Simulation summary

## Ca4Bi2O (I4/mmm, #139), uniaxially strained by +0.5% along [100]
PBEsol results
hole effective mass m_h* harmonically averaged over directions: 0.177 m0
E_strained − E_unstrained: 0.134 meV per atom
longitudinal stress in uniaxial tension (+) or compression (−): 0.438 GPa

## C4H6O2 (Fdd2)
optPBE-vdW results
m_e*: 1.63 m0

## Sc2S3 (scandium(III) sulfide) (Fddd, #70), under biaxial strain of -1.2% in the (001) plane
r2SCAN+D3(BJ) results
volume per atom: 21 Å³ per atom

## BaNa2GeSSe3 (Cm), +1% biaxial strain in the (001) plane
GLLB-SC results
m_e*: 0.55 m0

## NiCu4Al2 (R-3m)
HSEsol results
computed band-gap energy: 0.0 eV

## RaPbCl6 (R-3, #148), at the lattice parameters of RaSnCl6
PBEsol results
remark: doubtful
hole effective mass m_h* harmonically averaged over directions: 1.915 m0

## Sn8Bi2AsP3 (Pm)
HSE06 results
remark: doubtful: it includes the strain energy of another functional's geometry
formation energy from the elements: 0.1 eV atom⁻¹

## H5PCl2 (Imm2, #44)
HSE06+D3(BJ) results
softest optical mode frequency at q = 0 (negative if unstable): 26.73 cm⁻¹

## MoO3 (molybdenum trioxide) (Cc, #9)
WC results
computed lowest direct band-gap energy E_dir: 2.015 eV
expt.: MoO3 (orthorhombic alpha-MoO3, Pnma): smallest direct gap = 3.2 eV (nanostructure, diffuse reflectance spectroscopy)

## Pd2Al (P63/mmc)
r²SCAN results
volume per atom: 14 Å³ per atom

## TiMo3Se6Te2 (Imm2, #44), under biaxial strain of +0.75% in the (010) plane
r2SCAN+D3(BJ) results
volume per atom: 22 Å³ per atom

## gamma-magnesium hydride (Pbcn, #60), uniaxially strained by +1.6% along [010]
r2SCAN+D4 results
m_e*: 0.53 m0

## V2Ru (P-3m1, #164)
SOGGA11 results
remark: without LO-TO splitting
highest optical phonon frequency at Γ: 285 cm⁻¹

## Pt2Ni3Pb4 (P3m1), -0.75% biaxial strain in the (0001) plane
HSE06 results
computed band-gap energy: 0.0 eV

## Al4NAs3 (Pmm2, #25)
LDA results
remark: doubtful: it includes the strain energy of another functional's geometry
formation energy from the elements: -0.6 eV atom⁻¹

## LaSe5 (Cmcm, #63)
rev-vdW-DF2 results
volume per atom: 29 Å³ per atom